Simulation summary

Task: estimate the LDA result for Sn₂SeTe (Pmn2₁, orthorhombic).
Answer: calculated smallest direct gap 0.735 eV

Q: What does vdW-DF-C09 give for MgTe (P42/mnm) (+1% uniaxial strain along [100]) (remark: doubtful: the k-points may have missed a band edge, or a crossing of bands)?
A: The calculated band gap is 2.5 eV.
In experiments on unstrained MgTe (phase not stated), the band gap is 3.49 eV.

Q: What does PBEsol give for AgTlCoCl₄ (I4̄, tetragonal) (all spins aligned parallel)?
A: The lattice constant a is 7.165 Å, the lattice constant c is 8.042 Å, the density is 4.127 g/cm³ and the mean distance to the nearest neighbour is 2.395 Å.

Task: estimate the PET-OMAD-S (machine-learned potential) result for Hf5In3 (Cmmm).
Answer: energy of formation -0.2 eV per atom

Q: What does PBEsol give for NbNi₂Si₃ (R3m, rhombohedral)?
A: The density of states within about 0.2 eV of the Fermi level is 0.454 states/eV per atom.

Q: What does r²SCAN give for PtFe₁₅ (Pm3̄m, cubic)?
A: The energy of formation is -0.1 eV per atom.

Q: What does r²SCAN give for Co₃Fe₂Pt (P3m1, trigonal)?
A: The calculated band gap is 0.0 eV.

Q: What does PBEsol+D3 give for Ba₂ZnBi₂ (Ibam, orthorhombic) (ε_[010] = +1.2%, uniaxial)?
A: The calculated smallest direct gap is 0.450 eV.

Task: estimate the PBEsol result for Ta₄VTi₅ (P4/mmm, tetragonal).
Answer: lowest optical phonon at the zone centre (negative if imaginary) 37.17 cm⁻¹

Task: estimate the BEEF-vdW result for Cu2TiSeTe2 (Cmc21) (-1.5% uniaxial strain along [010]) (remark: doubtful: the cells may be in different spin or electronic states, so their differences needn't come from the stated change).
Answer: energy relative to the unstrained cell 2.262 meV/atom and uniaxial stress, positive in tension -0.550 GPa

Task: estimate the r²SCAN result for La₆SbBi₅ (C2/m, monoclinic) (ε_[100] = +0.75%, uniaxial).
Answer: longest distance from Sb to its first shell of neighbours 3.305 Å and mean transverse strain -0.215 %

Q: What does HSEsol give for 3R-NbS₂?
A: The density of states within about 0.2 eV of the Fermi level is 0.668 states/eV per atom and the mean Fermi velocity is 3.137 10⁵ m/s.

Q: What does HSE06 give for M'-LuTaO₄ (P2/c, monoclinic)?
A: The calculated smallest direct gap is 6.025 eV.

Task: estimate the PET-OMat-S (machine-learned potential) result for W2RuCo (P4/mmm).
Answer: bulk modulus 279 GPa

Task: estimate the r²SCAN+rVV10 result for SnO (Pmn21) (-0.5% biaxial strain in the (100) plane).
Answer: volume 19 Å³ per atom
Experimentally, unstrained SnO (P4/nmm) has a volume of 17.46 Å³/atom (diffraction).

Task: estimate the LDA result for WMoGeSi₃ (P4mm, tetragonal) (biaxially strained by +1.5% in the (001) plane).
Answer: density of states within about 0.2 eV of the Fermi level 0.111 states/eV per atom

Q: What does rVV10 give for C26H18N4Ni (Cmc21) (at 2 GPa)?
A: The volume is 8 Å³ per atom.
When C26H18N4Ni (Cmc21) at ambient pressure is measured, the volume is 9.38 Å³/atom (150 K, diffraction).

Q: What does PBEsol give for SrAl₂O₄ (P2₁, monoclinic) (biaxially strained by -0.5% in the (010) plane)?
A: The volume is 14 Å³ per atom.
Measurements on unstrained SrAl2O4 (P21) find a volume of 13.71 Å³/atom (diffraction).

Task: estimate the PET-OMAD-S (machine-learned potential) result for Ti₅Mo₄Ir (P4/mmm, tetragonal).
Answer: volume 15 Å³ per atom

Q: What does LDA give for Al₅PSb₄ (R3m, rhombohedral) (biaxially strained by +0.5% in the (0001) plane)?
A: The calculated smallest direct gap is 0.282 eV.

Task: estimate the PET-OMAD-S+D3(BJ) (machine-learned potential) result for ScSeCl (Pmmn, orthorhombic).
Answer: shear modulus (Hill average) 20.09 GPa, Young's modulus (Hill average) 51.17 GPa and Poisson's ratio (Hill average) 0.273

Q: What does PBEsol give for B2 CoFe (Pm3̄m, cubic) (ε_[001] = +0.8%, uniaxial)?
A: The volume is 11 Å³ per atom.
When unstrained CoFe (Pm-3m) is measured, the volume is 11.66 Å³/atom (diffraction).

Task: estimate the DSH result for C₁₆H₄Cl₄N₄ (P1̄, triclinic) (under an applied pressure of 6 GPa).
Answer: calculated smallest direct gap 2.676 eV

Task: estimate the PBEsol result for Zr₅Al₂B₃ (R3̄m, rhombohedral).
Answer: density of states within about 0.2 eV of the Fermi level 0.760 states/eV per atom

Task: estimate the MACE-MPA-0 (machine-learned potential) result for HfNiSiAs (P4/nmm, tetragonal).
Answer: energy of formation -0.6 eV per atom

Q: What does PET-MAD-S 1.6 (machine-learned potential) give for Hf4MoGe3 (I4/mcm)?
A: The bulk modulus is 142 GPa.

Q: What does HSE12s give for 413 MAX phase Ti₄AlN₃ (biaxially strained by +3% in the (101̄0) plane)?
A: The volume is 11 Å³ per atom.
When unstrained Ti4AlN3 (P63/mmc) is measured, the volume is 11.33 Å³/atom (diffraction).

Task: estimate the r²SCANh result for Hf4TiSSe9 (P3m1).
Answer: calculated band gap 0.8 eV

Task: estimate the HSE06 result for CaTiF6 (Fm-3m) (-1% biaxial strain in the (001) plane) (remark: doubtful).
Answer: mean electron mass 4.55 electron masses

Q: What does B3PW91 give for BaAl₂ZrO₆ (R32, rhombohedral)?
A: The calculated smallest direct gap is 4.918 eV.

Task: estimate the WC result for Ba₂Ca₄TiO₈ (I4/mmm, tetragonal).
Answer: calculated smallest direct gap 2.604 eV

Task: estimate the LDA result for Li₂GeS₃ (Imm2, orthorhombic) (remark: doubtful: it includes the strain energy of another functional's geometry).
Answer: energy of formation -1.0 eV per atom